{"compound": "La2Te2S", "space_group": "R-3m", "system": "-3% biaxial strain in the (0001) plane", "method": "PBE0-1/3", "calculated bandgap energy [eV]": 2.47}
{"compound": "Sn2PtS6", "space_group": "C2/m, No. 12", "system": "at 6 GPa", "method": "HSE06+D3(BJ)", "calculated bandgap energy [eV]": 1.44}
{"compound": "MgCdGe", "space_group": "F-43m", "system": "+2.25% uniaxial strain along [111], other dimensions held", "method": "GGA-PBEsol", "calculated bandgap energy [eV]": 0.00}
{"compound": "Zr8Ir5RhCo2", "space_group": "Cm", "method": "HSE", "calculated bandgap energy [eV]": 0.00}
{"compound": "Ca2CdAsSb", "space_group": "Cmc2_1, No. 36", "method": "HSE", "calculated bandgap energy [eV]": 1.34}
{"compound": "C14H12N2O4", "space_group": "P-1, No. 2", "system": "+0.8% equibiaxial strain in (001)", "method": "r²SCAN+rVV10", "calculated bandgap energy [eV]": 3.11}
{"compound": "K2CdSiSe4", "space_group": "I-42m, No. 121", "method": "HSE", "calculated bandgap energy [eV]": 1.81}
{"compound": "ScAgZnAl", "space_group": "F-43m, No. 216", "system": "keeping the ScCuZnAl lattice", "method": "LDA", "calculated bandgap energy [eV]": 0.00}
{"compound": "MnGaGe", "space_group": "P4/nmm, No. 129", "system": "+2% equibiaxial strain in (001)", "method": "SOGGA", "calculated bandgap energy [eV]": 0.00}
{"compound": "Sb4SSe5", "space_group": "C2/m, No. 12", "system": "-3.6% equibiaxial strain in (001)", "method": "GGA-PBEsol", "calculated bandgap energy [eV]": 0.00}
{"compound": "Co4Ga3Ge", "space_group": "R-3m, No. 166", "method": "HSE", "calculated bandgap energy [eV]": 0.00}
{"compound": "WMn2InB4", "space_group": "Pmmm, No. 47", "method": "r²SCAN", "calculated bandgap energy [eV]": 0.00}
{"compound": "HgPbMn2Te4", "space_group": "C2/m, No. 12", "method": "HSE", "calculated bandgap energy [eV]": 0.00}
{"compound": "CdNi2Al", "space_group": "P4/mmm", "method": "WC", "calculated bandgap energy [eV]": 0.00}
{"compound": "Sc3AlO", "space_group": "Pm-3m", "method": "AM05", "calculated bandgap energy [eV]": 0.00}
{"compound": "AsSb", "space_group": "C2/m, No. 12", "method": "HSE06+D3(BJ)", "calculated bandgap energy [eV]": 0.00, "experiment": "AsSb (R3m): band gap = 0 eV (metallic, no gap)"}
{"compound": "SbAlF6", "space_group": "R-3", "method": "GW (G0W0 from HSE06)", "calculated bandgap energy [eV]": 8.06}
{"compound": "RbGdS2", "space_group": "P6_3/mmc, No. 194", "method": "HLE17", "calculated bandgap energy [eV]": 1.21, "experiment": "RbGdS2 (R-3m): band gap = 3.86 eV (doped, band edge in photoluminescence excitation)"}
{"compound": "niobium tetratelluride (NbTe4)", "space_group": "P4/mcc, No. 124", "system": "uniaxial strain ε = +2.25% along [001]", "method": "TM", "calculated bandgap energy [eV]": 0.00, "experiment": "unstrained NbTe4 (P4/mcc): band gap = 0 eV (metallic, no gap)"}
{"compound": "AgGaS2", "space_group": "P3m1", "system": "+1.5% uniaxial strain along [11-20]", "method": "HSE", "calculated bandgap energy [eV]": 1.68, "experiment": "unstrained AgGaS2 (chalcopyrite, I-42d): band gap = 2.68 eV"}
{"compound": "Co5Ni", "space_group": "Cmmm, No. 65", "system": "uniaxial strain ε = +1.6% along [100]", "method": "v2-sregTM", "calculated bandgap energy [eV]": 0.00}
{"compound": "In3Ga2BP6", "space_group": "P3m1, No. 156", "system": "keeping the In3Ga2BAs6 lattice", "method": "GGA-PBEsol", "calculated bandgap energy [eV]": 0.00}
{"compound": "AgZrPO5", "space_group": "C2/c, No. 15", "method": "PBEsol+U", "calculated bandgap energy [eV]": 2.98}
{"compound": "Cs2IrBr5", "space_group": "P4/mmm, No. 123", "method": "WC", "calculated bandgap energy [eV]": 0.00}
{"compound": "Ga4TeS3", "space_group": "P1, No. 1", "method": "MN12-SX", "calculated bandgap energy [eV]": 1.87}
{"compound": "SrV2O6", "space_group": "P-31m", "method": "PBEsol+U", "calculated bandgap energy [eV]": 1.99}
{"compound": "Ta5Nb3", "space_group": "P4/mmm, No. 123", "system": "+0.75% equibiaxial strain in (001)", "method": "GGA-PBEsol", "calculated bandgap energy [eV]": 0.00}
{"compound": "NbPdSi", "space_group": "Pnma, No. 62", "system": "+2% equibiaxial strain in (001)", "method": "LDA", "calculated bandgap energy [eV]": 0.00}
{"compound": "C6H4BrNO", "space_group": "P21", "method": "evGW0@r²SCAN", "calculated bandgap energy [eV]": 2.62}
{"compound": "CsCdAs3O6", "space_group": "R3, No. 146", "method": "HSE06@PBE", "calculated bandgap energy [eV]": 3.77}
{"compound": "ZnPbTi4N2", "space_group": "P-6m2, No. 187", "method": "r²SCAN+rVV10", "calculated bandgap energy [eV]": 0.00}
{"compound": "Co2BiSbO6", "space_group": "R-3, No. 148", "system": "spin-unpolarized", "method": "MS0", "calculated bandgap energy [eV]": 0.00}